Formula; Symmetry; System; lab value; Functional; Remark; Result
La6Ru2Zn; C2/m; Ga substituting for Zn, 1 in 4; -; GGA-PBEsol; -; density of states within about 0.4 eV of the Fermi level 0.974 states/eV per atom
SnPtRuSc(100) surface; #119; 10.7 Å film; -; optB88-vdW; doubtful: it includes the strain energy of another functional's geometry; surface energy 1.60 J/m²
LaPtAs; I41md; (110) surface, 7.4 Å film; -; r²SCAN; -; ionization potential 3.59 eV
ScY2Te2(100) surface; #127; 12.0 Å film; -; HSE; -; density of states within about 0.2 eV of the Fermi level 0.749 states/eV per atom
Ga2Au; #139; Sn_Ga, under -1% of biaxial strain in the (001) plane, 1 in 16; -; rev-vdW-DF2; -; density of states within about 0.4 eV of the Fermi level 0.292 states/eV per atom
Al3NiPt(11-20) surface; #156; 8.2 Å film; -; r2SCAN+rVV10; -; density of states within about 0.2 eV of the Fermi level 0.343 states/eV per atom
Sn4CdSe5; #87; -; -; sX-LDA; doubtful: the cell's symmetry or starting geometry may have kept it from a lower structure; calculated smallest direct gap 0.402 eV
CaB2C2(100) surface; #140; 10.7 Å film; -; HSE; -; calculated smallest direct gap 2.262 eV
Sn2Pb4S3Te3; #156; Li_Sn (next to 3 S and 3 Te), 1 in 6; -; AM05; doubtful: it includes the strain energy of another functional's geometry; substitution energy -0.90 eV
K3CrO8; I-42m; Rb replacing K (12-fold site), 1 in 6; -; LDA+U; -; "calculated widest gap near the Fermi level 2.045 eV; calculated gap between filled and empty levels 2.045 eV"
low-pressure magnesium boron nitride; -; Cr_B, 1 in 8; -; HSE; -; substitution energy 4.01 eV
Y3PtAuAgIn3; P3; neutral In-on-Y antisite, 27-atom cell; -; LDA; -; density of states within about 0.4 eV of the Fermi level 0.437 states/eV per atom
BiSc4SbS2; #15; -; -; GGA-PBEsol; -; formation energy -1.35 eV per atom
Ca2Cu3Ge; P63/mmc; -; -; r²SCAN; -; density of states within about 0.4 eV of the Fermi level 0.399 states/eV per atom
Al6GaScN8; #6; V_Al[0] (site 5 of 6), 32-atom cell; -; TPSS; -; "net spin moment of the cell 3 μB; largest spin moment on one atom 0.510 μB"
YH2Cl; P6/mmm; (11-20) surface, 3.8 Å film; -; r²SCAN; -; ionization potential 6.33 eV
Al3Sc5N8; #10; P_N (site 2 of 4), 1 in 16; -; HISS; -; "calculated widest gap near the Fermi level 1.254 eV; calculated gap between filled and empty levels 1.254 eV"
K2Cr2O7; C2/c; neutral O vacancy (site 4 of 4), 44-atom cell, from the pure elements; -; TM; doubtful: it includes the strain energy of another functional's geometry; formation energy 3.04 eV
LaZrSi; P4/nmm; (100) surface, 8.5 Å film; -; r²SCAN; -; density of states within about 0.2 eV of the Fermi level 0.982 states/eV per atom
L10 HgPt(110) surface; -; 8.4 Å film; -; SG4; -; density of states within about 0.2 eV of the Fermi level 0.394 states/eV per atom
InAu2Ca; #194; Sn_In, 1 in 8; -; r²SCAN; -; "lattice constant a 4.742 Å; lattice constant c 9.132 Å; mean distance from the doped site to its 6 nearest neighbours 2.883 Å; change in volume per atom 0.095 %"
BSiPN4; R3; neutral N vacancy (3-fold site), 56-atom cell; -; HSE; doubtful: the result may have an error that comes from the set-up or the analysis; mean outward shift of the defect site's first shell of neighbours -0.043 Å
TaW2Mo; P4/mmm; Hf substituting for Ta, 1 in 8; -; PET-MAD-S 1.6 (machine-learned potential); -; substitution energy 0.17 eV
Au7Pd2Ca3(100) surface; #12; 4.5 Å film; -; r2SCAN+SOC; doubtful; density of states within about 0.2 eV of the Fermi level 0.426 states/eV per atom
W3Te4; -; (10-11) thin film, about 14 Å thick, with Se for the outermost Te; -; LDA; -; work function 5.08 eV
MoZr2HfC4(010) surface; #12; 8.1 Å film; -; GGA-PBEsol; -; surface energy 3.17 J/m²
Bi2Te2Se(010) surface; #11; 6.5 Å film; bulk Bi2Te2Se (kawazulite, rhombohedral tetradymite-type, R-3m): band gap = 0.3 eV (single crystal, 295 K, infrared reflectance with Kramers-Kronig analysis); TM; doubtful: the cell's symmetry or starting geometry may have kept it from a lower structure; calculated band gap 0.57 eV
Ga3Ba2Si; #69; -; -; SCAN+rVV10; -; density of states within about 0.4 eV of the Fermi level 0.448 states/eV per atom
SnIr2Ba2Si; #99; V_Si[0], 24-atom cell; -; r²SCAN; -; density of states within about 0.4 eV of the Fermi level 0.620 states/eV per atom
CuAu-ordered copper aluminum diselenide; -; Ni_Cu, 1 in 8; undoped CuAlSe2 (I-42d): band gap = 2.61 eV (diffuse reflectance); rVV10; -; "calculated widest gap near the Fermi level 0.504 eV; calculated gap between filled and empty levels 0.000 eV"
PdPt2La3Mg3(10-10) surface; #189; 6.6 Å film; -; HSEsol; doubtful: it includes the strain energy of another functional's geometry; surface energy 1.12 J/m²
TaHf5C4N2; #164; Zr_Hf (site 3 of 3), 1 in 15; -; GGA-PBEsol; -; density of states within about 0.4 eV of the Fermi level 0.196 states/eV per atom